TiP-type zirconium monoarsenide, P = 2.5 GPa
functional: LDA
density of states within about 0.2 eV of the Fermi level: 0.287 states/eV per atom

BaAlBSnO6 (R3)
functional: r²SCAN
remark: doubtful: the cell and its end members may not have kept one structure
energy of mixing from BaB2SnO6 and BaAl2SnO6 in the R-3 structure: 154.2 meV/atom

BeCd4Se3Te2 (Imm2), P = 2 GPa
functional: r²SCAN
lowest optical phonon at the zone centre (negative if imaginary): 23.64 cm⁻¹

WTaPd4 (P4/mmm)
functional: PBEsol
density: 14.52 g/cm³
mean distance to the nearest neighbour: 2.743 Å
lattice constant a: 2.777 Å
lattice constant c: 11.73 Å
mean distance from the Ta site to its 12 nearest neighbours: 2.768 Å

Ca2Cd3Se4Te (Cm), +2.25% [100] uniaxial strain, lateral dimensions fixed
functional: CAM-B3LYP
calculated band gap: 3.68 eV

Na2AcBiSe4 (P2/m)
functional: HSE06
calculated smallest direct gap: 2.439 eV

Rh3Ag2Sb (P-3m1), -1.2% biaxial strain in the (0001) plane
functional: PBEsol
remark: without LO-TO splitting
top optical phonon: 229 cm-1

Cd2AlBiO6 (R3)
functional: HSE06
lattice constant a: 5.431 Å
lattice constant c: 13.65 Å
density: 7.951 g/cm³
mean distance to the nearest neighbour: 2.001 Å

Ir5In (P-62m)
functional: revTPSS
density of states within about 0.2 eV of the Fermi level: 0.921 states/eV per atom

Cs2KOBr (P4/mmm)
functional: SevenNet-l3i5 (machine-learned potential)
energy of formation: -1.33 eV/atom

W2MoRu (Fm-3m), fixed Nb2MoRu cell
functional: mBEEF
density of states within about 0.2 eV of the Fermi level: 1.134 states/eV per atom
mean Fermi velocity: 3.901 10⁵ m/s

SrScAs (P4/nmm)
functional: MACE-MPA-0 (machine-learned potential)
energy of formation: -0.90 eV/atom

ordered MgS0.5Te0.5 (R3m), (0001) biaxial strain, ε = +1.5%
functional: HSE12
calculated smallest direct gap: 2.656 eV

ordered Ba1.5Sr0.5GeSe4 (Pm)
functional: PBEsol
calculated smallest direct gap: 1.331 eV

Ga2Se2Te (R-3m), (0001) biaxial strain, ε = +0.5%
functional: r2SCAN+rVV10
volume: 23.7 Å³/atom
lab value: unstrained Ga2Se2Te (I41md): volume 28.26 Å³/atom (diffraction)

YIr4In (F-43m), fixed YNi4In cell
functional: PBEsol
density of states within about 0.2 eV of the Fermi level: 0.726 states/eV per atom
Drude plasma energy (mean over directions): 4.064 eV
resistivity times mean free path, ρλ (mean over directions): 10.76 10⁻¹⁶ Ω m²